β-Sn3N4 (space group P6_3/m, hexagonal) by SCAN => volume 17 Å³ per atom
KNaGa2Te4 (space group I422), -1% uniaxial strain along [110] by DFT-PBEsol => mean lateral strain ε_lat 0.196 %
IrPt2NiSi4 (space group Pm) by DFT-r2SCAN => ΔHf -0.7 eV/atom
RhLaSi3 (space group I4mm, tetragonal) by DFT-PBEsol => ΔHf -0.9 eV/atom
Zn4HfSrSb4 (space group P2/m, monoclinic) by MACE-MPA-0 (machine-learned potential) (remark: doubtful: it relaxed to a cell whose proportions differ from the given one's by over 8%; without LO-TO splitting) => top zone-centre optical mode 173 cm⁻¹
CoAgK2F6 (space group Fm-3m, cubic) by DFT-PBEsol => volumetric mass density 4.019 g/cm^3, average nearest-neighbour interatomic distance 2.174 angstrom, a-axis length 8.403 angstrom, mean K-site bond distance (CN = 12) 2.976 angstrom
Mo2W2GeSi7 (space group Pm, monoclinic) by DFT-r2SCAN (remark: doubtful: it includes the strain energy of another functional's geometry) => ΔHf -0.3 eV/atom
AlN by PET-MAD-S 1.6+D3(BJ) (machine-learned potential) => volume 10 Å³ per atom [experimental value: volume 10.43 Å³/atom (diffraction)]
AgSbO2 (space group P4mm) by SevenNet-l3i5+D3(BJ) (machine-learned potential) => lowest Γ-point phonon frequency excluding acoustic modes (imaginary reported as negative) 81.84 cm⁻¹
Co2Pd2Mn (space group R3m) by DFT-PBEsol => density of states N(E) averaged over approximately EF ± 0.2 eV 1.093 states/eV per atom, DOS spin polarization near EF -30.20 %, maximum site-projected spin moment 3.316 Bohr magnetons
Pd2Pt2GeSi3 (space group Pm, monoclinic), uniaxial strain ∥ [100]: -3.6%, transverse dimensions constant by DFT-PBEsol => density of states N(E) averaged over approximately EF ± 0.2 eV 0.254 states/eV per atom, E_strain 18.16 meV atom⁻¹, longitudinal stress in uniaxial tension (+) or compression (−) -11.28 GPa
CuAu-I-type GaAs0.5Sb0.5 by DFT-PBEsol => bulk modulus 59 GPa
In8Te2Se3S3 (space group P3m1) by HSE06@PBE => calculated band-gap energy 0.7 eV
GaAl2P3 (space group P3m1), -2.4% biaxial strain in the (0001) plane, other dimensions held by GFN1-xTB (tight binding) => E_strain 13.73 meV atom⁻¹, mean in-plane normal stress in the tension-positive convention -4.578 GPa
BiCu4LiO4 (space group C2, monoclinic) by PW91 => calculated lowest direct bandgap 0.970 eV
ReSTe (space group R3m, rhombohedral) by r²SCAN+D3(BJ) => a-axis length 3.277 angstrom, c-axis length 19.95 angstrom, volumetric mass density 9.286 g/cm^3, average nearest-neighbour interatomic distance 2.494 angstrom
B1-MoN (space group Fm-3m) by PET-MAD-S 1.6 (machine-learned potential) => ΔHf -0.1 eV/atom [experimental value: MoN (phase not stated): formation enthalpy -17 kcal/mol]
alpha-PbCsBr3 by DFT-PBE => volume 43 Å³ per atom [experimental value: volume 40.45 Å³/atom (diffraction)]
ordered Ga0.75Al0.25N (space group P3m1, trigonal) by PET-MAD-S 1.6 (machine-learned potential) => volume 11 Å³ per atom
MoReO6 (space group P4/mmm, tetragonal) by rev-vdW-DF2 => density of states N(E) averaged over approximately EF ± 0.2 eV 0.156 states/eV per atom
NbTiO4 (space group P-4m2, tetragonal) by DFT-PBEsol => magnetization M 0.1 Bohr magnetons per atom
ordered Sn0.125Si0.875 (space group P-43m, cubic) by DFT-PBEsol => ΔHf 0.1 eV/atom
TlPt5As (space group P4/mmm, tetragonal) by DFT (LDA) => density of states N(E) averaged over approximately EF ± 0.2 eV 0.202 states/eV per atom
NbV2TiO8 (space group Cmm2, orthorhombic) by WC => magnetization M 0.2 Bohr magnetons per atom
CaO2 (space group I4/mmm) by DFT-PBE => electron effective mass m* 1.82 m_0
B2 CoAl (space group Pm-3m) by DFT (LDA) => volume 11 Å³ per atom
Sc2GeHfO7 (space group Cm, monoclinic) by mBJ (remark: doubtful) => mh* (harmonic average over directions) 3.784 m_0
NiPt2CoSi4 (space group Pm, monoclinic) by DFT-PBEsol => density of states N(E) averaged over approximately EF ± 0.2 eV 0.288 states/eV per atom
layered CoLiO2 (space group R-3m, rhombohedral), biaxially strained by -1.5% in the (11-20) plane by PET-MAD-S 1.6 (machine-learned potential) => E_strain 3.636 meV atom⁻¹, mean in-plane normal stress in the tension-positive convention -5.025 GPa
RuB2 (space group Pmmn, orthorhombic) by DFT-PBE => density of states N(E) averaged over approximately EF ± 0.2 eV 0.221 states/eV per atom
ordered GaP0.5As0.5 (space group Pmn2_1, orthorhombic), under biaxial strain of +2% in the (001) plane, other dimensions fixed by DFT-PBEsol => lowest Γ-point phonon frequency excluding acoustic modes (imaginary reported as negative) 74.43 cm⁻¹
Pt2VSe6 (space group C2/m, monoclinic), biaxially strained by -3% in the (001) plane by PBE+D3(BJ) => longest Pt bond length in the first coordination shell 2.537 angstrom, out-of-plane strain normal to (001) 3.813 %